| crystal | space group | method | result | experiment |
|---|---|---|---|---|
| ScInAl2N4 | Aem2 | PET-OMat-S (machine-learned potential) | shear modulus (Hill average) 74.13 GPa; Young's modulus (Hill average) 191.6 GPa; highest zone-centre vibration of the computed cell 687.0 cm⁻¹; energy relative to the I-4 order 2.241 meV/atom; Poisson's ratio (Hill average) 0.292; longitudinal speed of sound in a polycrystal 7.597 km/s | - |
| epsilon-FeSi | - | SevenNet-l3i5 (machine-learned potential) | shear modulus (Hill average) 68.77 GPa; Young's modulus (Hill average) 183.8 GPa; elastic constant C11 250.1 GPa; elastic constant C12 155.9 GPa; elastic constant C44 88.60 GPa; Poisson's ratio (Hill average) 0.336 | shear modulus = 116.5 GPa (ultrasonic interferometry with synchrotron X-rays), Young's modulus = 312 GPa (polycrystal, 273 K, flexural resonance), C11 = 346.3 GPa (single crystal, 6.5 K, ultrasonic pulse-echo), C12 = 113 GPa (single crystal, 300 K), C44 = 125.2 GPa (single crystal, 300 K) |
| Sc<sub>7</sub>AlN<sub>8</sub> | R-3m | PET-OMat-S (machine-learned potential) | shear modulus (Hill average) 143.5 GPa; Young's modulus (Hill average) 346.8 GPa; elastic constant C11 399.3 GPa; elastic constant C12 108.3 GPa; elastic constant C13 86.27 GPa; elastic constant C33 426.6 GPa | - |
| MgTe | F-43m | PET-OMat-S (machine-learned potential) | shear modulus (Hill average) 8.61 GPa; Young's modulus (Hill average) 23.57 GPa; energy relative to the wurtzite structure 1.79 meV/atom | - |